Calculated properties

Calculations on orthorhombic Ba3AlAs3 (Cmce) with DFT (PBE) yield a hole effective mass (harmonic mean over directions) of 0.799 m0.
Calculations on PbFCl-type SrFCl with DFT (PBE) yield a low-frequency dielectric constant of 10.0. As measured, it has a static permittivity of 8.2 (in the basal plane).
With DFT (PBE), we obtain for rhombohedral Ca2MgZn3O6 (R3) ((0001) plane strained biaxially by -2%) a V/N of 13.7 Å3/atom.
With PET-MAD-S 1.6 (machine-learned potential), we obtain for trigonal NbSi2CGe2 (P3m1) (remark: without LO-TO splitting) a highest phonon wavenumber at q = 0 (without LO–TO splitting) of 754 cm-1.
With DFT (PBEsol), we obtain for TlI-type AgCl (remark: doubtful: it includes the strain energy of another functional's geometry) a formation energy from the elements of -0.39 eV/atom. Experimentally, AgCl (Fm-3m) has a formation enthalpy of -0.65849 eV/atom (298.15 K).
With PET-OMat-S (machine-learned potential), we obtain for bixbyite In2O3 a V/N of 13.6 Å3/atom. Experimentally, it has a volume of 12.94 Å³/atom (diffraction).
With AM05, we obtain for Fe3Ni3AlSb (Amm2) (+1.5% biaxial strain in the (001) plane, other dimensions held) a magnetic moment of 0.84 Bohr magnetons per atom.
With DFT (PBE), we obtain for an ultrathin sheet of TaMoTe4 a cell parameter a of 3.616 Å, a b-axis lattice constant of 6.256 Å, an average nearest-neighbour interatomic distance of 2.761 Å, an out-of-plane distance between the outermost atoms of 3.786 Å, a shortest center-to-vertex distance in the Te coordination polyhedron of 2.748 Å and a largest Te–ligand distance in the first coordination shell of 2.819 Å.